DFT results

* Fe4Si3Ge5 (C2): r2SCAN transverse sound velocity vt of the polycrystalline aggregate 3.541 km/s, elastic-constant Debye temperature TD 468.4 K
* Zn4S3Te (R3m), neutral Zn vacancy (site 4 of 4), 32-atom cell, from the pure elements: MACE-MPA-0 (machine-learned potential) ΔEf 2.58 eV
* MgMnRhPt (F-43m), (110) surface plane, slab thickness = 8.6 Å: PBEsol magnetic moment per atom 1.07 μB per atom
* La₆In₂GaGe (F222): PET-MAD-S 1.6 (machine-learned potential) E_f -0.64 eV/atom
* Mg₃YZn₃ (P6₃/m), (0001) surface plane, slab thickness = 6.8 Å: HSE06 N(E) within ~0.2 eV of EF 0.493 states/eV per atom
* Zn₃Se₂Te (P3m1), Se_{Te}⁰ center, cell size N_atoms = 24: HSE06 calculated maximum bandgap in the neighbourhood of the Fermi energy 1.688 eV, calculated energy gap between occupied and unoccupied states 1.688 eV
* monoclinic La₂MnNiO₆, (010) surface plane, slab thickness = 8.1 Å: HSEsol calculated band gap 2.22 eV [observed: bulk La2MnNiO6 (P21/c): band gap = 1.4 eV]
* Sc₄P₃Te (P6₃/mmc), S_{P} center (site 1 of 2), on 1 of 18 sublattice sites: r2SCAN a-axis lattice constant 3.840 Å, length of lattice vector c 25.33 Å, average bond length at the dopant site (6 nearest neighbors) 2.684 Å, ΔV_atom/V_atom -0.263 %
* BeAg₂SiTe₂Se₂ (C2): LAK median photon energy hν for optical transitions 4.924 eV, formation energy referenced to the I-4 phases of BeAg₂SiTe₄ and BeAg₂SiSe₄ 13.38 meV per atom
* Ni₃CuAl₂ (Cmmm), V_{Ni}⁰ center (next to 6 Al, 2 Cu and 4 Ni), cell size N_atoms = 36: HSE06 N(E) within ~0.4 eV of EF 0.302 states/eV per atom
* GeCu₂O₄ (C2/c), vanadium on the Ge site, on 1 of 4 sublattice sites: r2SCAN+rVV10 (remark: doubtful) total spin moment ms of the cell 0.000 μB, maximum site-projected spin moment 0.633 μB
* In₂BSb₃ (I-4m2), (100) surface plane, slab thickness = 8.5 Å: HSE06 (remark: doubtful) electron affinity (EA) 4.07 eV
* Ba₄CaAg (P4/mmm): HISS calculated band gap 0.00 eV
* MgZrPd₂ (Fm-3m): r2SCAN+D3(BJ)-ATM atomic volume 17.1 Å³ per atom
* HfSn2GeO8 (Cmmm): HSE06 atomic volume 11.5 Å³ per atom
* Co₂HfSi₂ (I4/mmm), Mn_{Co} center, on 1 of 10 sublattice sites: mBEEF N(E) within ~0.4 eV of EF 0.466 states/eV per atom
* Fe₄Al₃ (I4/mmm), (001) surface plane, slab thickness = 9.8 Å: MACE-MPA-0 (machine-learned potential) E_surf 1.28 J/m^2
* Pt₅Ag₃ (Cmmm): MN15-L N(E) within ~0.4 eV of EF 0.708 states/eV per atom
* H₂Ti₆O₁₃ (C2/m), V_{Ti}⁰ center (site 3 of 3), cell size N_atoms = 42: r2SCAN+D3(BJ) total spin moment ms of the cell 2 μB, maximum site-projected spin moment 0.693 μB
* Sc₆CoNiIn₄ (I4/mmm): PBEsol (remark: doubtful) maximum site-projected spin moment 0.255 μB
* Ta₂NbCN₂ (P3m1): MS0 N(E) within ~0.4 eV of EF 0.400 states/eV per atom
* SrRh₂As₂ (I4/mmm), (101) surface plane, slab thickness = 19.1 Å: r2SCAN E_surf 0.86 J/m^2
* Zn₄Hg₄SeSTe₆ (Cm): r2SCAN formation energy referenced to the P3m1 phases of Zn₂Hg₂SeTe₃ and Zn₂Hg₂STe₃ -0.312 meV per atom
* Ir₄CuAl₅ (P4/mmm): PBEsol frequency of the lowest Γ-point optical mode (negative values denote imaginary frequencies) 63.56 cm-1
* Al₃NP₂ (Imm2), Pb_{Al} center (next to 2 N), on 1 of 27 sublattice sites: r2SCAN ΔE_sub 2.67 eV
* In₃GaAl₂P₃Sb₂As (R3): PET-OMat-S (machine-learned potential) bulk modulus 51 GPa
* Ba₆GaSb₂ (P31m), Ga_{Sb}⁰ center, cell size N_atoms = 27: r2SCAN mean outward relaxation of the nearest neighbours around the defect -0.054 Å, max. displacement of host atoms 0.131 Å
* MgCd4S3Se2 (Cm), Pb substituting for Cd (site 4 of 4), 1 in 16: evGW@r2SCAN calculated maximum bandgap in the neighbourhood of the Fermi energy 2.296 eV, calculated energy gap between occupied and unoccupied states 2.296 eV
* Hf₄Co₇Ge₃Si₃ (R3m), Co_{Ge}⁰ center, 34-atom cell, chemical potentials of the pure elements: PBEsol ΔEf 1.59 eV
* Y₂Ru₃CoSi₄ (P-4m2), V_{Ru}⁰ center (site 2 of 3), cell size N_atoms = 30: PBEsol N(E) within ~0.4 eV of EF 0.501 states/eV per atom
* hcp Al (P63/mmc), Pb substituting for Al, 1 in 48: r2SCAN+SOC N(E) within ~0.4 eV of EF 0.410 states/eV per atom
* ZrFe₄Si₂ (P4₂/mnm), (100) surface plane, slab thickness = 10.3 Å: HSE06 (remark: doubtful) E_vac − EF 4.68 eV